Calculated properties

Calculations on O (P4₂/mnm) (at 4 GPa) with TASK yield a magnetic moment per atom of 1.00 μ_B/atom. With LDA, we obtain for Fe₃Si (Fm3̄m) (-1.2% uniaxial strain along [001]) a magnetic moment per atom of 1.02 μ_B/atom. Experimentally, unstrained Fe3Si (Fm-3m) has a saturation moment per atom of 1.2 μB (saturation magnetization). With HSE, we obtain for Dy₂CuGa (P4/mmm) (-2.25% uniaxial strain along [001]) (remark: not the ground state) a magnetic moment per atom of 2.60 μ_B/atom. Calculations on Co₅Al (P6̄2m) (-1% biaxial strain in the (0001) plane) with GGA-PBEsol yield a magnetic moment per atom of 1.09 μ_B/atom. With MGGAC, we obtain for VFeNi₄ (Cmmm) (on the lattice of VFePd4) a magnetic moment per atom of 0.42 μ_B/atom. Calculations on NbRuCoGa (F4̄3m) with LAK yield a magnetic moment per atom of 0.25 μ_B/atom. With GGA-PBEsol, we obtain for cubic perovskite SrFeO₃ (spins parallel) a magnetic moment per atom of 0.66 μ_B/atom. Experimentally, SrFeO3 (Pm-3m) has a saturation moment per atom of 0.7 μB (in a saturating field, 4 K, pulsed-field magnetization along [111]). Calculations on Hf3FeIr2 (P4/mmm) (+2.4% biaxial strain in the (001) plane, other dimensions held) with r²SCAN (remark: doubtful) yield a magnetic moment per atom of 0.28 μ_B/atom.